Ba2CdReO6 in Fm-3m was studied in r²SCAN, where its atomic volume equals 14.5 Å3/atom.
ZnBeS2 in Cm was studied in r²SCAN, where its atomic volume equals 16.9 Å3/atom.
PbSnTe2 in R3m was studied in r2SCAN+rVV10, where its atomic volume equals 34.2 Å3/atom.
Within r²SCAN, shandite-type Sn₂Ni₃S₂ is found to have an atomic volume of 16.3 Å3/atom. When Sn2Ni3S2 (R-3m) is measured, the volume is 16.19 Å³/atom (diffraction).
Within r²SCAN, byströmite (MgSb₂O₆) is found to have an atomic volume of 11.2 Å3/atom. Experiment gives it a volume of 10.97 Å³/atom (diffraction).
Within r²SCAN, rhombohedral RuSr₃LiO₆ in R3̄c is found to have an atomic volume of 13.5 Å3/atom.
tetragonal ThOS in P4/nmm was studied in r²SCAN, where its atomic volume equals 17.9 Å3/atom. Experimentally, ThOS (P4/nmm) has a volume of 17.62 Å³/atom (100 K, diffraction).
Within r2SCAN+U, SrCo3(P2O7)2 in P21/c is found to have an atomic volume of 11.6 Å3/atom. Experiment gives SrCo3(P2O7)2 (P21/c) a volume of 11.52 Å³/atom (293 K, diffraction).
Within r2SCAN+rVV10, tetragonal SnMgCu₂Te₄ in I4̄ is found to have an atomic volume of 29.5 Å3/atom.
Within r²SCAN, PdAs2 in Pa-3 is found to have an atomic volume of 18.3 Å3/atom. As measured, PdAs2 (Pa-3) has a volume of 17.87 Å³/atom (diffraction).
Within r2SCAN+U, kieserite-type CoSeO₄·H₂O is found to have an atomic volume of 10.7 Å3/atom.
Within r²SCAN, HfTiO4 in I41md is found to have an atomic volume of 11.5 Å3/atom.
monoclinic Ca₂Rb₂Si₃O₉ in Pc was studied in r²SCAN, where its atomic volume equals 16.2 Å3/atom.
Within r2SCAN+rVV10, orthorhombic InYTe₃ in Ama2 is found to have an atomic volume of 37.7 Å3/atom.
Within r²SCAN, BaGeB2Se6 in P1 is found to have an atomic volume of 23.4 Å3/atom.
trigonal IrFeZnO₆ in P3̄1c was studied in r2SCAN+U, where its atomic volume equals 10.6 Å3/atom.
Within r2SCAN+rVV10, orthorhombic InBi₃S₆ in Cmc2₁ is found to have an atomic volume of 25.2 Å3/atom.
cuprorivaite (CuCaSi₄O₁₀) was studied in r²SCAN, where its atomic volume equals 12.6 Å3/atom. In the lab, it shows a volume of 12.60 Å³/atom (diffraction).
orthorhombic MnTaP in Pnma was studied in r²SCAN, where its atomic volume equals 13.2 Å3/atom.
Within r2SCAN+rVV10, tetragonal AgCsCl₂ in P4/nmm is found to have an atomic volume of 30.5 Å3/atom. In the lab, AgCsCl2 (Cmcm) shows a volume of 29.84 Å³/atom (diffraction).
Within r2SCAN+rVV10, monoclinic NbFeTe₃ in P2₁/m is found to have an atomic volume of 26.8 Å3/atom.
Within r2SCAN+rVV10, HfTiS6 in Pm is found to have an atomic volume of 19.6 Å3/atom.
double perovskite IrLaBa₂O₆ in R3̄ was studied in r²SCAN, where its atomic volume equals 15.7 Å3/atom.
Within r²SCAN, monoclinic BiKP₂S₆ in P2₁ is found to have an atomic volume of 25.1 Å3/atom. When it is measured, the volume is 24.25 Å³/atom (293 K, diffraction).
Within r²SCAN, cubic Bi₃Ba₄NaO₁₂ in Im3̄m is found to have an atomic volume of 15.7 Å3/atom.
Within r2SCAN+U, FeCr2O4 in Cmcm is found to have an atomic volume of 9.6 Å3/atom. In experiments on FeCr2O4 (Fd-3m), the volume is 10.50 Å³/atom (diffraction).
monoclinic AlNa₃F₆ in P2₁/c was studied in r²SCAN, where its atomic volume equals 11.5 Å3/atom. Experiment gives AlNa3F6 (P21/c) a volume of 11.79 Å³/atom (295 K, diffraction).
scheelite-type MoEuO₄ was studied in r²SCAN, where its atomic volume equals 13.9 Å3/atom.
Within r2SCAN+rVV10, monoclinic NiPS₃ in C2/m is found to have an atomic volume of 18.5 Å3/atom.
Zr3O3N2 in Cm was studied in r²SCAN, where its atomic volume equals 14.3 Å3/atom.
Tl3LaCl6 in P21/c was studied in r2SCAN+rVV10, where its atomic volume equals 32.1 Å3/atom.
orthorhombic GaMg₂SbN₄ in Pmn2₁ was studied in r²SCAN, where its atomic volume equals 12.8 Å3/atom.